DFT results

r2SCAN+rVV10 gives La5Ge3N (space group I4/mcm, no. 140) a K0 of 45 GPa.
r2SCAN gives corundum-type chromic oxide a K0 of 234 GPa. When it is measured, the bulk modulus is 238 GPa (eskolaite, isothermal).
r2SCAN gives Sc2ZrN3 (space group Immm, no. 71) a K0 of 231 GPa.
r2SCAN predicts that Mg14CdAl (space group P-6m2, no. 187) has a K0 of 43 GPa.
r2SCAN predicts that ZrAgBe (space group Cmcm, no. 63) has a K0 of 119 GPa.
r2SCAN+rVV10 predicts that chromium selenide bromide (CrSeBr) (space group Pmmn, no. 59) has a K0 of 31 GPa.
r2SCAN gives 2H-copper(I) aluminate a K0 of 188 GPa. Measurements on CuAlO2 (R-3m) find a bulk modulus of 200 GPa (high-pressure X-ray diffraction).
r2SCAN predicts that ordered Mg0.2Cd0.8S (space group I-4, no. 82) has a K0 of 60 GPa.
r2SCAN+rVV10 predicts that Ni4Pt5 (space group C2/m, no. 12) has a K0 of 243 GPa.
r2SCAN+rVV10 gives ScIn3S6 (space group R3, no. 146) a K0 of 87 GPa.
r2SCAN gives Nb3Rh7 (space group C2/m) a K0 of 261 GPa.
r2SCAN+rVV10 predicts that Cu2ZnGeSeS3 (space group Cm, no. 8) has a K0 of 83 GPa.
r2SCAN predicts that Zr3Al4C6 (space group R-3m, no. 166) has a K0 of 199 GPa.
r2SCAN predicts that CsTaWO6 (space group Ima2, no. 46) has a K0 of 111 GPa.
r2SCAN gives Bi3PdGe6O18 (space group P1, no. 1) a K0 of 44 GPa.
r2SCAN gives V8N (space group C2/m) a K0 of 210 GPa.